Computed values

Q: What does hybrid DFT (HSE06) give for Hg2CdTe2S (Imm2, no. 44)?
A: The calculated direct band gap is 0.43 eV.

Task: estimate the hybrid DFT (HSE06) result for diopside (calcium magnesium metasilicate) (C2/c, no. 15).
Answer: εs 8
Experimentally, CaMgSi2O6 (C2/c) has a static permittivity of 10 (diopside).

Q: What does optB86b-vdW give for Sn2S3 (P-3m1)?
A: The total magnetic moment per atom is 0.0 μB/atom.

Task: estimate the DFT (r2SCAN) result for ZnTaO3 (P-1, no. 2).
Answer: crystal density 7.14 g/cm3, formation energy with respect to competing phases 122 meV/atom and cohesive energy (E_coh) 5.98 eV/atom

Q: What does DFT (r2SCAN) give for Nb2Pd5Pt5 (C2/m)?
A: The total magnetic moment per atom is 0.0 μB/atom.

Task: estimate the DFT (r2SCAN) result for ScCo3B2 (P6/mmm, no. 191).
Answer: atomic volume 10 A^3/atom
Experiment gives it a volume of 10.27 Å³/atom (diffraction).

Task: estimate the DFT (PBEsol) result for YCuIn2 (I4/mmm, no. 139).
Answer: crystal density 7.65 g/cm3, formation energy with respect to competing phases 16 meV/atom and DOS at the Fermi level 0.30 per eV per atom

Task: estimate the AMSET without the carriers' screening of phonons (r²SCAN's bands fitted to HSE06's, with spin-orbit coupling) result for ordered GeSe0.5S0.5 (P2_1/m, no. 11).
Answer: POP share of the total hole scattering rate at 600 K (pure crystal) 88 %, ratio of the maximum p-type power factor along the best axis to the worst-axis power factor at the same carrier concentration (AMSET, 600 K) 2.8, doping-optimised p-type AMSET power factor along the most favourable axis at 600 K 31.2 μW/(cm K²), electrical conductivity σ computed with AMSET for 10¹⁹ cm⁻³ hole doping at 600 K 22 S/cm and hole mobility at p = 10¹⁹ cm⁻³ and 600 K (AMSET) 14 cm2/V·s

Q: What does r²SCAN+U+rVV10 give for Li3Mn2Cl8 (C2/m, no. 12)?
A: The total magnetic moment per atom is 0.7 μB/atom.

Q: What does DFT (r2SCAN) give for Ca11Fe2N10 (Cm)?
A: The atomic volume is 17 A^3/atom.

Task: estimate the DFT (r2SCAN) result for the (11-21) surface of Mg2SiO4 (P-3m1) (remark: may be polar).
Answer: surface energy γ 1.6 J m⁻²

Task: estimate the DFT (r2SCAN) result for a (01-13) slab of Nb4W2Mo3 (P-3m1, no. 164).
Answer: surface energy γ 2.9 J m⁻²

Task: estimate the DFT (r2SCAN) result for a (10-11) slab of BaVTeO6 (P-31c, no. 163).
Answer: surface energy γ 0.4 J m⁻²

Task: estimate the MPB, on r²SCAN with the gap of HSE06 result for Sr3Si2As4 (C2/c, no. 15).
Answer: shortest wavelength with anomalous dispersion in a waveguide 918 nm

Q: What does DFT (r2SCAN) give for a (01-12) slab of Ca2Rh3Ge (R-3m, no. 166)?
A: The surface energy γ is 1.3 J m⁻².

Q: What does hybrid DFT (HSE06) give for Y2TeS2 (Pnma, no. 62)?
A: The atomic volume is 24 A^3/atom.

Task: estimate the HSE06, of the electrons alone, at long wavelengths result for corundum-type Mg4Nb2O9.
Answer: optical birefringence 0.021 and n 1.906

Q: What does hybrid DFT (HSE06) give for Ag2GeS3 (Cmc2_1, no. 36)?
A: The E_form is -0.3 eV/atom.
When it is measured, the formation enthalpy is -198 kJ/mol (298 K, EMF).

Q: What does DFT (r2SCAN) give for SmMoO4Cl (C2/m, no. 12)?
A: The E_form is -2.7 eV/atom.

Task: estimate the r²SCAN+rVV10 result for Sb3Te2 (P-3m1) (wavelength: 633, thickness: 10).
Answer: planar-surface αs 31 %, visible light transmittance of a film 10 nm thick 9 %, hyperbolic bandwidth 0.00 eV, variation of reflectance R with polarisation at 633 nm 1 points and a* minus b* in the CIE L*a*b* colour space 3.8

Task: estimate the perturbation theory (r²SCAN) result for Ba2BiInS5 (Cmc2_1, no. 36).
Answer: clamped-ion permittivity ε∞ used for AMSET transport calculations 6.2

Q: What does strained cells' levels (r²SCAN, without spin-orbit coupling) give for LiCuIn2Te4 (I-4, no. 82)?
A: The deformation potential constant for holes is 1.0 eV.

Q: What does HSE06+D3 give for copper antimony disulfide (Pnma, no. 62)?
A: The calculated direct band gap is 1.89 eV, the calculated band gap including spin-orbit coupling is 1.70 eV, the crystal density is 5.26 g/cm3 and the formation energy with respect to competing phases is -39 meV/atom.
When it is measured, the smallest direct gap is 1.6 eV (300 K, optical absorption), the optical gap is 1.5 eV (surface oxidised to antimony oxide, optical measurements) and the density is 4.95 g/cm³ (chalcostibite).

Q: What does DFT (r2SCAN) give for Ba2GaSn3 (Cm, no. 8)?
A: The crystal density is 5.71 g/cm3, the formation energy with respect to competing phases is 18 meV/atom, the cohesive energy (E_coh) is 3.45 eV/atom and the DOS at the Fermi level is 0.43 per eV per atom.

Task: estimate the hybrid DFT (HSE06) result for Ca3AlAs3 (Pnma).
Answer: calculated band gap 1.4 eV

Q: What does DFT (r2SCAN) give for Sc4MgIn3 (Pmma, no. 51)?
A: The bulk modulus B is 68 GPa.

Task: estimate the r²SCAN+rVV10 result for a (011) slab of pseudobrookite Ga2TiO5 (remark: may be polar).
Answer: surface energy γ 1.6 J m⁻²

Task: estimate the r²SCAN+rVV10 result for the (101) surface of Mg3Te2Se (Cc).
Answer: surface energy γ 0.5 J m⁻²

Q: What does DFT (r2SCAN) give for zirconium digermanide (Cmcm, no. 63)?
A: The r2SCAN square-wire resistivity ρ (w = 8 nm, T = 300 K, any SOC correction included) is 41.1 uOhm cm, the r2SCAN Drude scattering time τ of electrons at room temperature, including any SOC correction is 14.3 fs, the electrical resistivity due to phonon scattering at 77 K in the Ziman approximation, using r2SCAN with any correction for spin-orbit interaction is 3.52 uOhm cm, the unscreened plasma frequency (r2SCAN, spin-orbit corrected where applicable) is 3.57 eV, the phonon-limited TCR at room temperature (r2SCAN, including any SOC correction) is 0.371 % per K and the resistivity anisotropy ρ_max/ρ_min is 3.80.

Q: What does r²SCAN+rVV10 give for PbHgSe (Cmme)?
A: The hyperbolic bandwidth is 0.00 eV, the CIELAB chroma is 10, the CIELAB lightness is 75.5, the CIE a* is 1, the CIELAB b* is -10 and the plasma energy (minimum over polarisation directions) is 2.23 eV.

Task: estimate the DFT (r2SCAN) result for TbMn6Sn4Ge2 (P6/mmm, no. 191) (remark: 4f moments left out).
Answer: total magnetic moment per atom 0.0 μB/atom

Task: estimate the a photodiode's simulation (drift-diffusion, with HSE06's gap and AMSET on r²SCAN's bands) result for Zr3SnO8 (P-43m, no. 215).
Answer: PD bandwidth 1.98 GHz, efficiency-bandwidth product 1.98 GHz, saturation photocurrent per unit area 933.5 A/cm² and photodiode quantum efficiency (QE) at 193 nm 100 %